r2SCAN0 gives Sr8BiZr7O24 (P-1) a calculated band gap E_g of 1.34 eV.
In experiments on AgInSe2 (I-42d), the band gap is 1.24 eV (chalcopyrite, direct). HSE06 predicts that chalcopyrite AISe has a calculated band gap E_g of 0.92 eV.
Experiment gives Ne (Fm-3m) a band gap of 21.6 eV (solid). rev-vdW-DF2 gives face-centered cubic neon a calculated band gap E_g of 11.57 eV.
HSE06+D3 predicts that Cd2TeSe (P-4m2) has a calculated band gap E_g of 1.42 eV.
r2SCANh gives Si2Te (Cmcm) a calculated band gap E_g of 0.17 eV.
HSE06 predicts that Ca35WN12Te18 (No. 1) has a calculated band gap E_g of 1.28 eV.
r2SCAN gives Y6Bi17TcO36 (No. 1) a calculated band gap E_g of 1.72 eV.
When LiZnP (F-43m) is measured, the band gap is 2.04 eV (half-Heusler). r2SCANh gives LiZnP (lithium zinc phosphide) (No. 216) a calculated band gap E_g of 2.03 eV.
HSE06 predicts that LiLaSe2 (No. 166) has a calculated band gap E_g of 2.47 eV.
HSE06+D3 predicts that MgCdSn2P4 (I-4) has a calculated band gap E_g of 1.92 eV.
GW (G0W0@r2SCAN) predicts that ZrMoO5 (No. 15) (start: r²SCAN) has a calculated band gap E_g of 4.56 eV.
HSE06 gives ScSe2 (No. 12) a calculated band gap E_g of 1.95 eV.
HSE06 predicts that Sr4Al6MoO16 (No. 119) has a calculated band gap E_g of 5.09 eV.
Experiment gives MnV2O6 (C2/m) a band gap of 1.31 eV (powder, diffuse reflectance). r2SCAN+U predicts that brannerite-type manganese(II) metavanadate has a calculated band gap E_g of 1.28 eV.
HSE06 predicts that Mo2AlC MAX phase has a calculated band gap E_g of 0.00 eV.
HSEsol predicts that Mg11Cd4ZnTe16 (No. 121) has a calculated band gap E_g of 2.62 eV.